Calculated properties

r²SCAN predicts that intermetallic La2CuAu3 in Fmmm has a DOS(EF) (with SOC) of 0.63 per eV per atom.

r2SCAN+U predicts that nickel oxide (Ni6O7) in P-1 has a nickel 3d occupation number per atom of 8.2, an occupied Ni 3d band center relative to the valence band maximum of -3.20 eV, an oxygen 2p occupation number per atom of 5.1 and an occupied O 2p band center relative to the valence band maximum of -3.61 eV.

r2SCAN+rVV10 predicts that potassium scandium neptunium telluride (K3Sc2NpTe6) in C2/m has a mean Bader basin volume V_Bader of K of 22.2 Å^3, a mean Bader basin volume V_Bader of Sc of 12.2 Å^3, a mean Bader basin volume V_Bader of Np of 23.6 Å^3 and a mean Bader basin volume V_Bader of Te of 48.1 Å^3.

r2SCAN+rVV10 predicts that Na2SiO2(OH)2·5H2O in P2_1 has a main component Vzz of the EFG tensor at Si of -2.82 ×10²¹ V/m² and a (Vxx − Vyy)/Vzz at the Si site of 0.44.

r²SCAN gives Ga2O3 in P63/mmc an atomic volume of 10 Å^3/atom. Experiment gives Ga2O3 (C2/m) a volume of 10.44 Å³/atom (273 K, diffraction).

r²SCAN predicts that nickel platinum silicide (Ni3PtSi4) in P2_1/m has an average interband ε₂ between 800 and 2500 nm of 19.

r2SCAN with spin–orbit coupling gives sodium gold chloride (NaAuCl6) in C2/m a r²SCAN bandgap including SOC of 2.01 eV.

r²SCAN predicts that Sc3Hf4NbN8 in R-3m has a N(EF) of 0.25 per eV per atom.

r²SCAN gives MgHfPdAg in F-43m a calculated SOC-corrected band gap of 0.00 eV.

r2SCAN+rVV10 gives MoO2Br2 in Pmm2 an average Bader charge of Mo of 2.54 e, an average Bader charge of O of -0.94 e and an average Bader charge of Br of -0.33 e.

r2SCAN+rVV10 predicts that BaSn3Sb4 in Pnma has a minimum Sn–Sb interatomic distance of 2.81 Å, a Sb–Sb nearest-neighbor distance of 2.93 Å and a minimum Ba–Sb interatomic distance of 3.49 Å.

r2SCAN+rVV10 gives Rb2Sc2HfTe6 in C2/m a mean Bader basin volume V_Bader of Rb of 30.1 Å^3, a mean Bader basin volume V_Bader of Sc of 11.8 Å^3, a mean Bader basin volume V_Bader of Hf of 15.0 Å^3 and a mean Bader basin volume V_Bader of Te of 46.3 Å^3.

r²SCAN predicts that strontium indium germanide (Sr2In3Ge2) in C2/m has an absorption cross section per particle volume (C_abs/V) for a small sphere immersed in water, 400 to 700 nm of 17 μm²/μm³ and an absorption cross section per particle volume (C_abs/V) for a small sphere immersed in water, 700 to 1350 nm of 4.7 μm²/μm³.

r²SCAN predicts that intermetallic NiPd5Zn4 in P4/mmm has a minimum Ni–Pd interatomic distance of 2.58 Å and a minimum Pd–Zn interatomic distance of 2.60 Å.

r²SCAN gives barium bismuth oxide (Ba6Bi6O17) in Immm a formation energy per atom of -2.0 eV per atom.

r2SCAN+rVV10 predicts that C14H13Cl2NO3 in P-1 has a main component Vzz of the EFG tensor at N of -10.4 ×10²¹ V/m², a (Vxx − Vyy)/Vzz at the N site of 0.94, an unsigned quadrupole coupling constant (QCC) of N of 5.14 MHz and a highest nuclear quadrupole resonance frequency of nitrogen of 5.07 MHz.

r²SCAN predicts that scandium manganese boride (ScMn3B2) in P6/mmm has a reflectivity at 450 nm of 49 %, a reflectivity at 550 nm of 47 %, a reflectivity at 633 nm of 48 % and a reflectivity at 650 nm of 48 %.

r2SCAN+rVV10 predicts that Hg3NpSe2Cl6 in C2/m has a formation energy per atom of -1.2 eV per atom.

r²SCAN predicts that RaBeH4 in Ama2 has a convex hull distance ΔE_hull of 0.0 meV per atom, an E_coh of 2.85 eV per atom, a mass density of 4.56 g/cc and an energy of formation including the spin-orbit interaction of -0.418 eV per atom.

r²SCAN gives barium aluminum protactinium oxide (BaAlPaO5) in C2/c an electron effective mass m* of 31.00 m₀.

HSE gives strontium tantalum oxide (Sr3Ta2O8) in R-3m a calculated direct gap Eg^dir of 5.74 eV, a calculated SOC-corrected band gap of 5.74 eV and a calculated Eg^dir (with SOC) of 5.74 eV.

r²SCAN gives intermetallic Rh2FeAl in Fm-3m a rhodium 4d occupation number per atom of 8.4, a Rh 4d-band center vs. EF (occupied states) of -3.56 eV, an iron 3d occupation number per atom of 6.4, a Fe 3d-band center vs. EF (occupied states) of -4.43 eV, an aluminum 3p occupation number per atom of 2.3 and an Al 3p-band center vs. EF (occupied states) of -4.46 eV.

r2SCAN+U shifted to the HSE06 gap gives K4Fe4(PO4)5 in Cc a calculated absorption onset energy minus bandgap of 0.06 eV, a lowest photon energy with direct absorption coefficient α_dir ≥ 10 μm⁻¹ of 3.50 eV, a direct optical absorption coefficient α at λ = 589 nm of 0.00 per μm and an ideal solar cell efficiency for a 0.5 μm thick absorber with direct absorption only of 10.6 %.

r²SCAN predicts that intermetallic Y2IrPtGa4 in Amm2 has an absorption cross section per particle volume (C_abs/V) for a small sphere immersed in water, 400 to 700 nm of 17 μm²/μm³ and an absorption cross section per particle volume (C_abs/V) for a small sphere immersed in water, 700 to 1350 nm of 5.9 μm²/μm³.